DFT results

crystal & space group & system & measured & functional & average volume per atom [A^3/atom] \\
\hline
MgZn2O3 & Imm2 & - & - & PBE & 12.3 \\
alpha-copper indium selenide & - & -1% uniaxial strain along [001] & unstrained CuInSe2 (I-42d): volume = 24.26 Å³/atom (diffraction) & PBE & 25.3 \\
hexagonal AgNi & P$\bar{6}$m2, No. 187 & - & - & PET-OMat-S (machine-learned potential) & 14.3 \\
monoclinic Co$_2$Te$_3$O$_8$ & C2/c, No. 15 & - & - & PBE+U & 15.2 \\
orthorhombic ZnHgSSe & Pmm2, No. 25 & - & - & MACE-MPA-0 (machine-learned potential) & 25.2 \\
hexagonal CuPt & P6$_3$/mmc, No. 194 & - & - & SevenNet-l3i5 (machine-learned potential) & 14.0 \\
monoclinic elemental selenium (Se) & C2/m, No. 12 & - & Se (P21/c): volume = 30.13 Å³/atom (diffraction) & PET-MAD-S 1.6 (machine-learned potential) & 23.3 \\
zinc-blende CdSe & F-43m & +0.5% uniaxial strain along [110] & unstrained CdSe (P63mc): volume = 28.05 Å³/atom (diffraction) & rVV10 & 30.1 \\
SiC & R-3m & - & SiC (R3m): volume = 10.36 Å³/atom (diffraction) & MEAM (force field) & 9.8 \\
orthorhombic Al$_5$P$_4$As & Imm2, No. 44 & -1% uniaxial strain along [100] & - & PET-MAD-S 1.6 (machine-learned potential) & 20.9 \\
Sn3C2Ge & I-4m2 & +1.5% uniaxial strain along [110] & - & PET-OMAD-S (machine-learned potential) & 19.6 \\
trigonal SnWS$_3$Se & P3m1, No. 156 & - & - & rev-vdW-DF2 & 21.2 \\
Cd2WMoO8 & P2 & - & - & PBE+rVV10L & 12.8 \\
orthorhombic MnFeB$_2$ & Amm2, No. 38 & - & - & SevenNet-0 (machine-learned potential) & 8.2 \\
Sr2AlTaO6 & R-3 & - & - & SevenNet-l3i5 (machine-learned potential) & 12.2 \\
Al4PAs2Sb & Pmm2 & - & - & PBEsol & 23.7 \\
orthorhombic NbZrHf$_2$O$_8$ & Pmm2, No. 25 & +0.75% uniaxial strain along [100] & - & PBE & 11.2 \\
orthorhombic Al$_7$Cu$_4$CoIr$_4$ & Cmm2, No. 35 & -2.25% biaxial strain in the (100) plane & - & LDA & 12.5 \\
SrCa3Si8 & C222 & -2.4% uniaxial strain along [010] & - & r2SCAN & 21.0 \\
rhombohedral CdK$_4$P$_2$ & R$\bar{3}$m, No. 166 & - & - & PBE & 36.9 \\
trigonal Zn$_3$MgO$_4$ & P3m1, No. 156 & +2% uniaxial strain along [0001] & - & PBEsol & 11.9 \\
rhombohedral HfPbLa$_2$O$_6$ & R$\bar{3}$, No. 148 & - & - & PBE & 16.6 \\
SnF4 & I4/mmm & - & volume = 13.01 Å³/atom (diffraction) & PBE+D3(BJ) & 14.0 \\
NaCl-type lanthanum monoantimonide & - & +0.5% biaxial strain in the (001) plane & unstrained LaSb (Fm-3m): volume = 34.35 Å³/atom (diffraction) & PBE & 35.4 \\
hexagonal lanthanum oxysulphide & - & - & volume = 19.70 Å³/atom (diffraction) & PBE & 19.9 \\
orthorhombic SnBaGe$_2$O$_7$ & Imma, No. 74 & - & - & SevenNet-l3i5+D3(BJ) (machine-learned potential) & 11.9 \\
tetragonal ScGaN$_2$ & P4/mmm, No. 123 & - & - & rev-vdW-DF2 & 10.7 \\
Lu3Mn3Ga2Si & P-6 & - & Lu3Mn3Ga2Si (P-62m): volume = 18.78 Å³/atom (diffraction) & PBEsol & 17.2 \\
monoclinic In$_3$ScO$_6$ & Cm, No. 8 & - & - & PBE & 13.4 \\
tetragonal Ga$_3$Al$_5$N$_8$ & P$\bar{4}$, No. 81 & -3.6% biaxial strain in the (100) plane & - & PBE+D4 & 10.4 \\
stannite Cu2MnSnS4 & I-42m & +0.75% biaxial strain in the (100) plane & - & PBE & 20.8 \\
monoclinic In$_2$TeSe & Cm, No. 8 & - & - & rev-vdW-DF2 & 33.1 \\